DFT results

Ru3Ir2Ag [P3m1, #156] / MACE-MPA-0 (machine-learned potential) / softest optical mode frequency at q = 0 (negative if unstable): 53.32 cm⁻¹
RuCuTi2 [Fm-3m, #225] / PBEsol / B0: 187 GPa
TiGeO4 [I-4m2, #119], -1% biaxial strain in the (001) plane / LDA / volume per atom: 10.9 A^3/atom
RaSr2Se3 [P-3m1, #164] / PBEsol / softest optical mode frequency at q = 0 (negative if unstable): 58.45 cm⁻¹ / average high-frequency dielectric constant: 5.441 / isotropically averaged refractive index n(λ → ∞): 2.333 / optical birefringence (extraordinary minus ordinary): 0.018
SrLa2Ga3 [P4/mmm, #123] / AM05 / formation energy per atom: -0.48 eV atom⁻¹
Ti3V2CrN6 [C2/m, #12] / SevenNet-0 (machine-learned potential) / highest Γ-point phonon frequency of the simulation cell: 540.4 cm⁻¹ / mixing energy relative to TiCrN2 and TiVN2 in the R-3m structure: 7.098 meV/atom
Cu2YBiO6 [R3, #146] / LDA (remark: doubtful: it includes the strain energy of another functional's geometry) / formation energy per atom: -1.68 eV atom⁻¹
Ni5SiP [P4/mmm, #123] / rMS-RPBEl (remark: doubtful: it includes the strain energy of another functional's geometry) / formation energy per atom: -0.49 eV atom⁻¹
NbMoRuPt [Pmmm, #47] / r2SCAN+SOC / formation energy per atom: -0.35 eV atom⁻¹
Zn2SeCl2 [P-3m1, #164] / SevenNet-0+D3(BJ) (machine-learned potential) / formation energy per atom: -0.93 eV atom⁻¹
SnPbTi2O6 [I4mm, #107] / PBEsol / volume per atom: 13.0 A^3/atom
WCu2 [I4/mmm, #139] / PET-OMat-S (machine-learned potential) (remark: without LO-TO splitting) / ω_max(Γ): 225 cm⁻¹
ordered ZrSi0.25Ge1.75 [Cm, #8] / PBEsol / B0: 121 GPa
GaBP2 [P-4m2, #115], -1.6% uniaxial strain along [100] / HSEsol / computed minimum direct band gap: 1.253 eV
La2ScSn2 [Immm, #71] / optB86b-vdW / near-Fermi-level density of states (DOS, window half-width ≈ 0.2 eV): 1.018 states/eV per atom
Na2BiInSe4 [P2/m, #10] / HSE06 / volume per atom: 25.6 A^3/atom
Cd3Zn3Te5Se [Cm], on the lattice of Pb3Zn3Te5Se / SCAN0 / computed minimum direct band gap: 2.141 eV
In3PAsSb [C222, #21] / PET-OMat-S (machine-learned potential) / softest optical mode frequency at q = 0 (negative if unstable): 43.49 cm⁻¹ / mean phonon thermal conductivity κph at a temperature of 300 K: 9.348 W/m·K / orientation-averaged phonon thermal conductivity at 300 K for isotopically pure material: 9.372 W/m·K
CaY2S3O [Cm] / HSE06 (remark: without LO-TO splitting) / ω_max(Γ): 407 cm⁻¹
SrCaNCl [R3m, #160] / PBEsol / volume per atom: 20.3 A^3/atom
Y2AlInO6 [Cm, #8], -3% biaxial strain in the (100) plane / PET-MAD-S 1.6 (machine-learned potential) / energy difference ΔE with respect to the unstrained lattice: 20.58 meV/atom / mean in-plane stress (negative in compression): -8.796 GPa
IrPd2NiGe2 [P-4m2] / GAM / volume per atom: 14.7 A^3/atom
Sc2YGaN4 [C2/m, #12], on the lattice of Sc2InGaN4 / PBEsol (remark: doubtful) / average high-frequency dielectric constant: 10.26 / isotropically averaged refractive index n(λ → ∞): 3.203
NbZr2 [P6/mmm, #191] / PBEsol+DMFT / computed energy band gap: 0.00 eV
anti-CdI2-type Ti2O [P-3m1] / MACE-MPA-0 (machine-learned potential) / volume per atom: 12.2 A^3/atom
rocksalt common salt [Fm-3m, #225], +0.8% biaxial strain in the (110) plane / QSGW / computed energy band gap: 9.32 eV [measured: unstrained NaCl (Fm-3m): band gap 8.5 eV]
SrCdOTe [P63mc, #186] / AM05 (remark: doubtful) / average high-frequency dielectric constant: 6.275 / isotropically averaged refractive index n(λ → ∞): 2.505
BaCa3Se4 [P63/mmc] / HSE06 / volume per atom: 28.5 A^3/atom
ordered Li3Sb0.25As0.75 [Pm-3m, #221] / PBEsol+D3 / computed energy band gap: 1.00 eV
ordered In0.2Al0.8N [R-3m, #166], +1.6% biaxial strain in the (0001) plane / PBEsol (remark: without LO-TO splitting) / ω_max(Γ): 760 cm⁻¹
BaTiNb2O8 [P-3m1, #164] / HSE06 / computed minimum direct band gap: 4.538 eV
VTi2SiC4 [P3m1, #156] / r2SCAN (remark: without LO-TO splitting) / ω_max(Γ): 788 cm⁻¹